When CuNi<sub>3</sub>Fe<sub>8</sub>O<sub>16</sub> in C2 is calculated with DFT (r2SCAN), the largest on-site spin moment is 4.070 Bohr magnetons.

We ran PBE+D3(BJ) on WSeTe in Pm (+2% (001) biaxial strain) and found that its cell parameter a is 6.217 angstrom, its b lattice parameter is 3.436 angstrom, its unit-cell parameter c is 13.07 angstrom, its D<sub>calc</sub> is 9.332 g/cm^3, its average nearest-neighbor distance is 2.648 angstrom and its shortest Te–neighbor distance in the first coordination shell is 2.704 angstrom.

We ran SevenNet-l3i5+D3(BJ) (machine-learned potential) on ordered MoS<sub>0.25</sub>Se<sub>1.75</sub> in P3m1 (-0.8% (0001) biaxial strain) and found that its strain energy is 1.676 meV per atom and its average of the two in-plane principal stresses (tension taken as positive) is -1.726 GPa.

We ran PET-OMAD-S (machine-learned potential) on TaV<sub>2</sub> Laves phase in Fd-3m (+3.6% (001) biaxial strain) and found that its strain energy is 23.98 meV per atom and its average of the two in-plane principal stresses (tension taken as positive) is 7.110 GPa.

We ran LDA (VWN) on Ru<sub>4</sub>Co in P-3m1 (with the lattice vectors of Ru<sub>4</sub>Ir) and found that its mean density of states in a window of roughly ±0.2 eV centred on E<sub>F</sub> is 0.998 states/eV per atom, its electron spin polarization in an energy window around E<sub>F</sub> is -11.20 % and its largest on-site spin moment is 1.606 Bohr magnetons.

When Ni<sub>2</sub>GaBi in Pmn2<sub>1</sub> (+0.75% uniaxial strain parallel to [001]) is calculated with DFT (PBE), the cell parameter a is 4.043 angstrom, the b lattice parameter is 6.213 angstrom, the unit-cell parameter c is 5.210 angstrom, the D<sub>calc</sub> is 10.05 g/cm^3, the average nearest-neighbor distance is 2.540 angstrom and the shortest Bi–neighbor distance in the first coordination shell is 2.760 angstrom.

We ran DFT (r2SCAN) on ordered W<sub>0.5</sub>Mo<sub>0.5</sub>SSe in P-6m2 (+3% (0001) biaxial strain) (remark: doubtful: the gap is so narrow that the bands may be crossed or inverted) and found that its theoretical min. direct gap is 0.396 eV. As measured, W0.5Mo0.5SSe (alloy, P63/mmc) has an optical gap of 1.74 eV (nanostructure, UV-Vis absorbance).

We ran DFT (LDA) on ordered Zr<sub>0.5</sub>Ti<sub>0.5</sub>O<sub>2</sub> in P4/mmm (remark: doubtful) and found that its m<sub>e</sub>* is 0.94 mₑ.

We ran DFT (PBEsol) on YRu<sub>2</sub>P<sub>2</sub> in I4/mmm and found that its D<sub>calc</sub> is 7.688 g/cm^3, its average nearest-neighbor distance is 2.478 angstrom, its cell parameter a is 4.008 angstrom, its unit-cell parameter c is 9.494 angstrom and its mean bond length between the Ru site and its 4 nearest neighbours is 2.330 angstrom.

When MgSn3Zn2O6 in P3m1 is calculated with DFT (PBE) (remark: without LO-TO splitting), the maximum zone-center phonon frequency (no LO-TO splitting) is 574 cm^-1.

When a 2D sheet of CuBi<sub>2</sub>S<sub>4</sub> (with the lattice vectors of MnBi<sub>2</sub>S<sub>4</sub>) is calculated with DFT (PBEsol), the average nearest-neighbor distance is 2.624 angstrom, the vertical height h between the lowest and highest atoms is 8.997 angstrom and the mean bond length between the Cu site and its 6 nearest neighbours is 2.524 angstrom.

When ordered Hf<sub>0.5</sub>Zr<sub>0.5</sub>Cl<sub>4</sub> in P2 (+0.5% (001) biaxial strain) is calculated with optB88-vdW, the strain energy is 0.181 meV per atom and the average of the two in-plane principal stresses (tension taken as positive) is 0.212 GPa.

When SrMn<sub>2</sub>As<sub>2</sub> in P-3m1 is calculated with DFT (PBE), the mean atomic volume is 22 Å³/atom.

We ran DFT (PBEsol) on TiMoN in C2 and found that its mean density of states in a window of roughly ±0.4 eV centred on E<sub>F</sub> is 0.600 states/eV per atom, its frequency of the highest optical mode at Γ in the computed cell is 663.7 cm^-1 and its energy relative to the Imma ordering is -4.819 meV per atom.

We ran MACE-MPA-0 (machine-learned potential) on cobalt monotelluride (CoTe) in P6<sub>3</sub>/mmc (-0.75% (0001) biaxial strain) and found that its lowest optical-branch frequency at the BZ center (negative for an imaginary mode) is 73.77 cm^-1.

When Mg<sub>2</sub>CoTa<sub>2</sub>O<sub>8</sub> in C2/c is calculated with PBE+U, the largest on-site spin moment is 2.740 Bohr magnetons.